DFT results

We ran PBEsol on a neutral Cu interstitial in CdZnTe2 [P1] (32-atom cell, from the pure elements) (remark: doubtful) and found that its formation energy is 2.0 eV.
We ran PBEsol on the (100) ordered Sc0.75Al0.25N surface [I4/mmm] (film thickness 8.8 Å) and found that its electron affinity is 3.2 eV.
When the (001) face of K2NiF4-type potassium tetrafluoromanganate(II) (film thickness 6.6 Å) is calculated with LDA, the electron affinity is 1.3 eV.
We ran rev-vdW-DF2 on neutral antisite germanium on the tellurium sublattice (Ge_Te) in ordered GeS0.5Te0.5 [R3m] (28-atom supercell) and found that its calculated widest gap near the Fermi level is 0.579 eV and its calculated gap between filled and empty levels is 0.000 eV.
When the (001) FePtSi2 surface [P21] (film thickness 14.1 Å) is calculated with PBE (remark: doubtful), the calculated band gap is 0.0 eV.
When the (100) orthorhombic magnesium germanium nitride surface [Pna21] (film thickness 13.9 Å) is calculated with HSE06@PBE, the calculated band gap is 2.6 eV. Measurements on MgGeN2 (Pna21) find a band gap of 4.28 eV (film, optical transmittance).
When the (10-10) wurtzite indium(III) antimonide surface [P63mc] (film thickness 7.9 Å) is calculated with LDA, the electron affinity is 4.1 eV. When InSb (zincblende, F-43m) is measured, the electron affinity is 4.59 eV (298 K).
We ran revPBE on a neutral oxygen vacancy (V_O) (site 9 of 9) in La5YO9 [Cm] (30-site supercell, all Δμ = 0 relative to the elemental phases) (remark: doubtful: it includes the strain energy of another functional's geometry) and found that its formation energy is 6.3 eV.